- HB₃O₅ (space group P2₁, no. 4): HSE06 calculated smallest direct band-gap energy E_g,dir 9.97 eV
- AgHg₂Si₂F₁₃ (space group P1̄, no. 2): HSEsol calculated smallest direct band-gap energy E_g,dir 3.22 eV, calculated band gap in the presence of spin-orbit coupling 3.15 eV, theoretical density 4.93 g cm⁻³, energy above the lowest-energy combination of other phases 29 meV atom⁻¹
- antimony sesquioxide (space group Fd3̄m, no. 227): HSE06 calculated smallest direct band-gap energy E_g,dir 4.35 eV; vs experiment: Sb2O3 (Pccn): band gap = 3.32 eV (powder, UV-Vis diffuse reflectance)
- ε-indium(II) selenide: r2SCAN+rVV10 calculated smallest direct band-gap energy E_g,dir 0.80 eV; vs experiment: band gap = 1.31 eV (4 K, near-band-edge photoluminescence peak)
- SrMoSiO₆ (space group Pc, no. 7): r²SCAN calculated smallest direct band-gap energy E_g,dir 3.37 eV
- Mn3FeAl11 (space group P1), no spin: r²SCAN calculated smallest direct band-gap energy E_g,dir 0.41 eV
- Co₂VO₅ (space group C2/c, no. 15): r2SCAN+U calculated smallest direct band-gap energy E_g,dir 1.66 eV
- CuHg3AlO5 (space group P21/c): r2SCAN+rVV10 calculated smallest direct band-gap energy E_g,dir 0.79 eV
- Sc2Se3 (space group Fddd): HSE06 calculated smallest direct band-gap energy E_g,dir 1.47 eV; vs experiment: band gap = 2.13 eV
- RuSbS (space group P21/c): r2SCAN+rVV10 calculated smallest direct band-gap energy E_g,dir 1.29 eV
- Hg3Cd2Te5 (space group P3221): r2SCAN+rVV10 calculated smallest direct band-gap energy E_g,dir 0.79 eV
- germanium(IV) oxide (space group P2₁/c, no. 14): HSE06 calculated smallest direct band-gap energy E_g,dir 3.95 eV, theoretical density 6.34 g cm⁻³, energy above the lowest-energy combination of other phases 31 meV atom⁻¹; vs experiment: GeO2 (rutile, P42/mnm): band gap = 4.68 eV; GeO2 (α): density = 6.239 g/cm³